* GaNb3P6O24 (R3), at T = 300 K: r2SCAN 50% thermal conductivity accumulation frequency 80 cm^-1, 90% thermal conductivity accumulation frequency 234 cm^-1
* AuTeSe4 (C2/m), 197Au Mössbauer spectrum: r2SCAN+rVV10 Au quadrupole splitting 3.58 mm/s, EFG Vzz (Au) 33.7 ×10²¹ V/m², electric field gradient asymmetry η at the gold nucleus 0.13
* SnGaBaH (P3m1), vacancy on the hydrogen sublattice (V(H)): HSE06 (0/+1) donor level above the valence band 0.36 eV, (0/+1) donor level below the conduction band 0.46 eV, (-1/0) acceptor level above the valence band 0.54 eV, (-1/0) acceptor level below the conduction band 0.28 eV
* Zn4Au2Cu5 (C2/m), 197Au Mössbauer spectrum: r2SCAN Au quadrupole splitting 0.68 mm/s, EFG Vzz (Au) 5.74 ×10²¹ V/m², electric field gradient asymmetry η at the gold nucleus 0.88
* Cs5AuPoO2 (P4/mmm): r2SCAN+rVV10 EFG Vzz (Au) -61.4 ×10²¹ V/m², electric field gradient asymmetry η at the gold nucleus 0.00, magnitude of e²qQ/h at the Au site 813 MHz, highest Au NQR frequency 406 MHz
* Sn2La3 (P4/mbm): r2SCAN EFG Vzz (Sn) 17.2 ×10²¹ V/m², electric field gradient asymmetry η at the tin nucleus 0.31
* Ag3NSeO3 (R3c): r2SCAN rms vibrational amplitude of silver in the c direction at 298 K 0.158 angstrom, rms displacement of Ag perpendicular to c at 298 K 0.159 angstrom, rms vibrational amplitude of nitrogen in the c direction at 298 K 0.122 angstrom, rms displacement of N perpendicular to c at 298 K 0.137 angstrom, rms vibrational amplitude of selenium in the c direction at 298 K 0.117 angstrom, rms displacement of Se perpendicular to c at 298 K 0.108 angstrom
* Al2SrGeO6 (C2/c), nickel dopant on an aluminum site (Ni(Al)), at the allowed chemical potentials that minimize its formation energy: r2SCAN with HSE06 band edges defect formation energy E^f for a mid-gap Fermi level 1.29 eV
* w-AlN: r2SCAN (remark: signs depend on the cell's orientation) SHG coefficient d31 -0.14 pm/V
* IrK2Br4F2 (C2/m): r2SCAN+rVV10 shifted to the HSE06 gap α at 589 nm (direct transitions only) 3.4 per μm
* BaS3 (P2_12_12): r2SCAN + spin-orbit coupling (remark: The undoped crystal's own electrons and holes change the coefficient by 10 μV/K or more up to 10¹⁸ per cm³ at 900 K, and the second set's often at heavier doping and lower temperature too. Those values hang on the gap, and on giving electrons and holes the same relaxation time. r2SCAN usually makes a gap too narrow. HSE06 gives these bands a gap of 1.98 eV) σa/τ (undoped, 600 K) 1.3e-05 ×10¹⁸ per Ω m s, undoped conductivity σ along lattice vector b divided by scattering time τ at 600 K 0.00010 ×10¹⁸ per Ω m s, ratio of c-axis electrical conductivity to relaxation time at 600 K without doping 4.1e-05 ×10¹⁸ per Ω m s
* BaAu2S4O16 (C2/m), at T = 600 K: r2SCAN 50% thermal conductivity accumulation frequency 48 cm^-1, 90% thermal conductivity accumulation frequency 678 cm^-1
* AuSb2As (R-3m), 197Au Mössbauer spectrum: r2SCAN Au quadrupole splitting -0.41 mm/s, EFG Vzz (Au) -3.87 ×10²¹ V/m², electric field gradient asymmetry η at the gold nucleus 0.00
* Bi2AuK4Cs (P6_3/mmc), 197Au Mössbauer spectrum: r2SCAN+rVV10 Au quadrupole splitting -4.95 mm/s, EFG Vzz (Au) -46.6 ×10²¹ V/m², electric field gradient asymmetry η at the gold nucleus 0.00
* Cu2ZnGeTe2S2 (Fmm2): r2SCAN root-mean-square displacement of germanium atoms along a at 298 K 0.099 angstrom, √⟨u_b²⟩ of Ge at 298 K 0.091 angstrom, rms vibrational amplitude of germanium in the c direction at 298 K 0.090 angstrom, root-mean-square displacement of tellurium atoms along a at 298 K 0.105 angstrom, √⟨u_b²⟩ of Te at 298 K 0.095 angstrom, rms vibrational amplitude of tellurium in the c direction at 298 K 0.095 angstrom
* La3Au2O (C2/c), 197Au Mössbauer spectrum: r2SCAN Au quadrupole splitting 2.14 mm/s, EFG Vzz (Au) 18.2 ×10²¹ V/m², electric field gradient asymmetry η at the gold nucleus 0.83
* Na2P2S6 (P21/m), electrons: r2SCAN + spin-orbit coupling (S²σ/τ)_max at T = 600 K 14 ×10¹⁰ W/(m K² s), (S²σ/τ)_max at T = 900 K 15 ×10¹⁰ W/(m K² s)
* NbVGa (Imma): r2SCAN + spin-orbit coupling V orbital magnetic moment (spin quantization axis along a) -0.027 μ_B
* Ba4B2ON4 (Cmce), cobalt dopant on a barium site (Co(Ba)), Wyckoff site 8f, x = 0, y = 0.19, z = 0.31: r2SCAN with HSE06 band edges (+1/+2) double donor level above the valence band 0.40 eV
* Ni14VNb (P4/mmm): r2SCAN EFG Vzz (Nb) 0.52 ×10²¹ V/m², electric field gradient asymmetry η at the niobium nucleus 0.31, magnitude of e²qQ/h at the Nb site 4.00 MHz, highest Nb NQR frequency 0.661 MHz, EFG Vzz (V) -0.16 ×10²¹ V/m², electric field gradient asymmetry η at the vanadium nucleus 0.80
* CdC4N2H4Cl2 (C2/m), Se on Cl's site, in equilibrium with the phases into which the crystal would decompose: r2SCAN+rVV10 with HSE06 band edges defect formation energy at the valence band maximum (q = +2) 0.74 eV, defect formation energy at the valence band maximum (q = +1) 0.45 eV
* BeSeO3·H2O (P2_12_12_1), carbon dopant on an oxygen site (C(O)), 4a site (0.21, 0.83, 0.88), most favorable growth conditions for the defect: r2SCAN with HSE06 band edges defect formation energy at the valence band maximum (q = +3) 1.95 eV
* Ni-Zr metallic glass (22 at.% Zr, balance Ni): r2SCAN (remark: a learned potential made the glass; the density missed its lab check) mean coordination by solid-angle shells 11.940, mean bond length by solid-angle shells 2.61 Å
* HoN (Fm-3m), with r2SCAN cell and atomic positions: G0W0 and the Wannier-Mott model, for the lowest exciton, which may be dark or indirect (remark: estimated for the indirect exciton, with the direct one at 1.33 eV, and with the binding by the Wannier–Mott model; 4f levels left out) calculated optical energy gap 0.90 eV [measured: HoN (Fm-3m): smallest direct gap 1.48 eV (film, optical spectroscopy)]
* NpTlCsF6 (P312): r2SCAN Np atomic magnetic moment μ(Np) 2.58 μ_B
* RuFeO4 (I4_1md): r2SCAN+U 1D u_rms(Fe) at 298 K 0.067 angstrom, 1D u_rms(Ru) at 298 K 0.053 angstrom, 1D u_rms(O) at 298 K 0.072 angstrom
* Au2PdY3 (P4/mmm): r2SCAN magnitude of e²qQ/h at the Au site 10.3 MHz, highest Au NQR frequency 5.17 MHz
* ferroelectric orthorhombic ZrO2, ruthenium dopant on a zirconium site (Ru(Zr)): r2SCAN with HSE06 band edges (-2/-1) double acceptor level above the valence band 3.81 eV, (-2/-1) double acceptor level below the conduction band 1.68 eV, (-4/-2) transition level above the valence band 4.43 eV, (-4/-2) transition level below the conduction band 1.07 eV
* MnNi2Na2O6 (C2/m): r2SCAN asymptotic Curie temperature -90 K
* CoMn3B4 (Pm): r2SCAN + spin-orbit coupling Co orbital moment for magnetization along the b axis 0.027 μ_B, Co orbital magnetic moment (spin quantization axis along [1 0 −4]) 0.022 μ_B
* V3Ba2O9 (P2_1): r2SCAN+U 1D u_rms(Ba) at 0 K 0.040 angstrom, 1D u_rms(V) at 0 K 0.040 angstrom, 1D u_rms(O) at 0 K 0.064 angstrom
* Ag4Pt4Pd (I4/mmm): r2SCAN EFG Vzz (Pt) 0.63 ×10²¹ V/m², electric field gradient asymmetry η at the platinum nucleus 0.74